First-principles data

Cu4TiS4 (space group I-42m), -3% biaxial strain in the (001) plane / PBEsol / lattice constant a 5.197 Å / lattice constant c 10.82 Å / density 4.889 g/cm³ / mean distance to the nearest neighbour 2.275 Å / shortest distance from Ti to its first shell of neighbours 2.282 Å / longest distance from Ti to its first shell of neighbours 2.282 Å
NiAu (space group P-6m2) / LAK / net moment 0.33 μB per atom
Sn₃S₂Se₄, nanosheet / PBEsol (remark: doubtful) / ionization potential 6.22 eV
trigonal Te (space group P3121), -0.8% biaxial strain in the (0001) plane / PBE+D3 / volume 33.4 Å³ per atom [measured: unstrained Te (P3121): volume 33.94 Å³/atom (diffraction)]
PbSiAs₂, nanosheet / HSE06 / calculated smallest direct gap 1.026 eV
ordered Mo₀.₂₅W₀.₇₅S₁.₅Se₀.₅ (space group Cm), +1.6% [001] uniaxial strain, lateral dimensions fixed / PBE+D3(BJ) / mean distance to the nearest neighbour 2.430 Å / shortest distance from S to its first shell of neighbours 2.403 Å / longest distance from S to its first shell of neighbours 2.427 Å
ZnMgNBr (space group R3m) / HSE06@PBE / calculated smallest direct gap 2.495 eV
B11 TiAg (space group P4/nmm) / PBEsol (remark: without LO-TO splitting) / top optical phonon 301 cm⁻¹
LaAlO₃ (lanthanum aluminate) (space group Imma), shear strain of +1.12% between the [100] and [010] directions / HSE06@PBE / calculated smallest direct gap 5.781 eV [measured: unstrained LaAlO3 (perovskite, R-3c): band gap 5.6 eV]
Al4P3As (space group Amm2) / r2SCAN / lowest optical phonon at the zone centre (negative if imaginary) 92.95 cm⁻¹ / mean electronic relative permittivity 7.534 / long-wavelength refractive index (mean over directions) 2.745
ordered Cd₀.₅Hg₀.₅S₀.₅Se₀.₅ (space group Pmm2) / PBE / bulk modulus 48 GPa
NbMoS4 (space group P-6m2), +4.5% biaxial strain in the (0001) plane, other dimensions held / PBE / density of states within about 0.2 eV of the Fermi level 0.484 states/eV per atom
zinc-blende GaP (space group F-43m) / PBE+D3(BJ) / volume 20.7 Å³ per atom [measured: volume 20.24 Å³/atom (diffraction)]
orthorhombic tridymite (silica) (space group C222₁), +3% uniaxial strain parallel to [010] / non-SCC DFTB (tight binding) / volume 14.0 Å³ per atom [measured: unstrained SiO2 (C2221): volume 15.08 Å³/atom (diffraction)]
CsCl-type nickel monoaluminide, +2% uniaxial strain parallel to [110] / EAM (force field) / energy relative to the unstrained cell 2.311 meV/atom / uniaxial stress, positive in tension 3.335 GPa
ordered Ge₀.₄Si₀.₆ (space group R3m), biaxially strained by +1% in the (0001) plane / Tersoff (force field) / energy relative to the unstrained cell 2.632 meV/atom / mean in-plane stress, positive in tension 1.974 GPa
tin hafnium oxide SnHfO₄ (space group Cmmm), at the lattice parameters of SnGeO₄ / LDA / calculated band gap 2.96 eV
ordered CsCdCl₁.₅I₁.₅ (space group P4̄m2) / PBE (remark: doubtful) / mean electronic relative permittivity 4.501 / long-wavelength refractive index (mean over directions) 2.122
intermetallic MoSn₂ (space group P6₂22), biaxially strained by +1.6% in the (0001) plane / PBE / volume 20.3 Å³ per atom
strontium copper oxide SrCu₂O₃ (space group Cmmm), biaxially strained by -2.4% in the (010) plane / PET-MAD-S 1.6 (machine-learned potential) / energy relative to the unstrained cell 9.076 meV/atom / mean in-plane stress, positive in tension -4.813 GPa
Co4GeSi3 (space group R3), +3% biaxial strain in the (10-10) plane / PBEsol / volume 11.3 Å³ per atom
TaLaN₂O (space group Fmmm) / r2SCAN (remark: doubtful) / hole mass (harmonic mean over directions) 0.318 m_e
Li₂AsBiO₆ (space group R3) / PBEsol / density 5.945 g/cm³ / mean distance to the nearest neighbour 1.926 Å / lattice constant a 5.188 Å / lattice constant c 14.15 Å / mean distance from the As site to its 6 nearest neighbours 1.869 Å
magnesium zinc boride MgZn₃B (space group P6/mmm), at 6 GPa / PBE / lattice constant a 5.244 Å / lattice constant c 5.740 Å / density 5.619 g/cm³ / mean distance to the nearest neighbour 2.327 Å